DFT results

crystal & space group & case & functional & remark & theoretical smallest direct gap [eV] & lab value \\
\hline
Zn2InAl3O8 & #166 & - & PBEsol & - & 2.899 & - \\
Pb2ZrTiO6 & R3m & - & HSE06 & - & 4.331 & - \\
hexagonal boron nitride & - & +0.8% uniaxial strain along [11-20] & HSE06@PBE & - & 4.821 & BN (hexagonal (h-BN), P63/mmc): smallest direct gap 6.45 eV (film, doped, 300 K, photocurrent excitation spectroscopy) \\
SnGeSb4Te8 & - & ultrathin sheet, +1% biaxial strain in its plane & PBEsol & - & 0.725 & - \\
In3GaSe3S & #156 & - & PBE+D3(BJ) & - & 0.494 & - \\
MgSnN2 & P3m1 & at 12 GPa & HSE06 & - & 1.109 & MgSnN2 (alloy, Fm-3m) at ambient pressure: band gap 2.3 eV \\
zinc-blende GaN & F-43m & -2.4% biaxial strain in the (110) plane & HSE06@PBE & - & 3.156 & unstrained GaN (zincblende, F-43m): band gap 3.23 eV (direct, modulated photoreflectance) \\
MgCdHgSe3 & #156 & - & LDA & doubtful: the gap is so narrow that the bands may be crossed or inverted & 0.094 & - \\
InGaAl2Se6 & #6 & - & GW (G₀W₀@PBEsol) & - & 1.821 & - \\
YScGaN3 & #156 & +2% uniaxial strain along [11-20], other dimensions held & PBEsol & - & 1.740 & - \\
MgZn5O6 & #157 & -0.75% biaxial strain in the (0001) plane & HSE06@PBE & - & 2.859 & - \\
B1 rubidium hydride & - & +1.5% biaxial strain in the (001) plane & PBE & - & 2.925 & unstrained RbH (Fm-3m): optical gap 4.91 eV (at an unstated temperature, by optical transmission) \\
bismuth niobate & #65 & - & PBE & - & 1.469 & BiNbO4 (P-1): optical gap 3.36 eV (at an unstated temperature, by diffuse reflectance, on a polycrystal) \\
RbCl & Fm-3m & on the lattice of KCl & TASK & - & 8.658 & unstrained RbCl (NaCl structure, Fm-3m): band gap 8.5 eV \\
In2S3 & - & sheet & HSEsol & - & 2.731 & - \\
indium monosulfide & - & ultrathin sheet, -0.75% uniaxial strain in its plane, at right angles to a shortest lattice vector & PBE & - & 2.151 & - \\
matlockite-type calcium hydride bromide & - & +2% biaxial strain in the (001) plane & GW (G₀W₀@PBE) & - & 5.994 & - \\
SnZrO3 & #221 & started as Pmmm & PBE & - & 1.768 & - \\
Cd2Zn3SeTe4 & R3m & -1.6% uniaxial strain along [1-100] & PBEsol & - & 0.443 & - \\
thortveitite-type magnesium pyroarsenate & #12 & +3% biaxial strain in the (010) plane, other dimensions held & PBE0@PBE & - & 5.512 & - \\
1T-hafnium disulphide & - & +1.5% biaxial strain in the (0001) plane & PBE0 & - & 3.360 & - \\
wurtzite lithium bromide & #186 & -4.5% uniaxial strain along [1-100], other dimensions held & B3PW91 & - & 6.712 & unstrained LiBr (rock salt, Fm-3m): band gap 7.6 eV (mostly low-temperature values) \\
ordered Ge0.5Si0.5O2 & #65 & - & LDA (VWN) & - & 2.630 & - \\
GeSi3O8 & C2 & -2.4% biaxial strain in the (100) plane, other dimensions held & HSE06@PBE & - & 6.756 & - \\
zirconium dioxide & #137 & -1.2% biaxial strain in the (001) plane & GW (G₀W₀@PBE) & - & 5.773 & ZrO2 (tetragonal, P42/nmc): smallest direct gap 5.87 eV (film, nanostructure, 5 nm layers in Al2O3 nanolaminate, Al2O3 absorption subtracted, optical transmission and reflection) \\
MoWO6 & P4mm & - & LDA & doubtful: the gap is so narrow that the bands may be crossed or inverted & 0.145 & - \\
ordered CdTe0.5Se0.5 & #115 & -1.2% biaxial strain in the (110) plane & HSE06@PBE & - & 1.132 & - \\
ordered W0.5Mo0.5S2 & #187 & +2.4% uniaxial strain along [11-20] & PBE0@PBE & - & 2.649 & unstrained W0.5Mo0.5S2 (alloy, P63/mmc): smallest direct gap 1.92 eV (80 K, reflectance) \\
ordered In0.75Ga0.25Se & #156 & -2.4% uniaxial strain along [1-100] & HSE06@PBE & - & 1.111 & - \\
Ba2SnTiO6 & #25 & at 3 GPa & HSE03 & - & 3.761 & - \\
BaPb3Al2Nb2O12 & I4mm & - & HSE06@PBE & - & 2.746 & - \\
AlB3N2As2 & Pmm2 & at 4 GPa & HSE06 & - & 1.376 & - \\